Computed values

Calculations on orthorhombic Pd₅As₃ (Cmc2₁) with r²SCAN+rVV10 yield a formation energy of -0.33 eV per atom.
With HSE06, we obtain for monoclinic AlB₃C₃ (C2/m) a computed energy gap of 2.26 eV.
With r2SCAN, we obtain for cubic Ca₄SnBi₄ (P-43n) a formation energy of -0.76 eV per atom.
With r²SCAN+rVV10, we obtain for rhombohedral barium titanium borate (R-3) a theoretical density of 4.22 g/cm³, a decomposition energy ΔE_d (compound minus competing phases) of 12 meV atom⁻¹ and a cohesive energy of 6.78 eV per atom.
Calculations on TiO(NO3)2 (I-4) with r²SCAN+rVV10 yield a theoretical density of 2.39 g/cm³, a decomposition energy ΔE_d (compound minus competing phases) of 57 meV atom⁻¹ and a cohesive energy of 4.58 eV per atom.
With HSE06, we obtain for monoclinic SnSe₅ (C2/m) a computed direct gap E_g^dir of 1.30 eV and a computed band gap including spin-orbit coupling of 0.77 eV.
With r2SCAN, we obtain for cubic rubidium auride (Pm-3m) an average volume per atom of 34.3 Å^3/atom. Measurements on it find a volume of 34.64 Å³/atom (diffraction).
Calculations on monoclinic Mg₅CrAs₄ (Pm) with r²SCAN+rVV10 yield a formation energy of -0.61 eV per atom.